formula, space group, lab value, functional, bulk modulus K [GPa]
Ge2NiY, "Cmcm, No. 63", -, r2SCAN, 110
Bi3CsSe5, "Pnma, No. 62", -, r²SCAN+rVV10, 28
GdMoO6Sr2, "P2_1/c, No. 14", -, r²SCAN+U, 142
PbS6Ta3, "P6_3/mcm, No. 193", -, r²SCAN+rVV10, 75
AlIn3N4, "Cm, No. 8", -, r2SCAN, 154
CN2Zr3, "P-3m1, No. 164", -, r2SCAN, 250
Ir2Cu, P-3m1, -, r2SCAN, 292
CuHfInPd, "F-43m, No. 216", -, PBEsol, 152
CPbY3, "Pm-3m, No. 221", -, r2SCAN, 83
TaW3, "Immm, No. 71", -, r²SCAN+rVV10, 296
Bi2Ti4V, "I4/mcm, No. 140", -, r2SCAN, 71
Ag4Ba5Mg4, "I4/m, No. 87", -, r2SCAN, 25
GeIr3Y4, "Amm2, No. 38", -, r2SCAN, 101
BiSe2Tl, "R-3m, No. 166", "bulk modulus = 35.1 GPa (powder, equation of state under pressure)", r²SCAN+rVV10, 43
BeSiBiP, Cc, -, r2SCAN, 72
Se3Tb2, "Pnma, No. 62", -, r2SCAN, 72
Ba5Sb4, "Cmce, No. 64", -, r²SCAN+rVV10, 31
GeMgMn, "P4/nmm, No. 129", -, r2SCAN, 68
Pt3Au2, R-3m, -, r2SCAN, 213
Lu2Si2O7, P43212, -, r2SCAN, 171
Sc2InS, P63/mmc, -, r²SCAN+rVV10, 84
AsBi5Sr8, "I-4, No. 82", -, PBEsol, 33
Sc3P, Pnma, -, r²SCAN+rVV10, 80
Ti2VO4, C2/c, -, r²SCAN+U, 173
SrHfP2, R-3m, -, r2SCAN, 83
AgCu2SbSe4, "I-4, No. 82", -, r2SCAN, 60
Li4N6Si2Sr3, "C2/m, No. 12", -, r2SCAN, 99
YIn, Cmcm, -, r2SCAN, 61
ε-CW2, -, -, r2SCAN, 354
HfTaTc2, "Fm-3m, No. 225", -, r2SCAN, 233
Sc5Rh, C2/m, -, PBEsol, 68
S2SeTl, "P1, No. 1", -, r²SCAN+rVV10, 16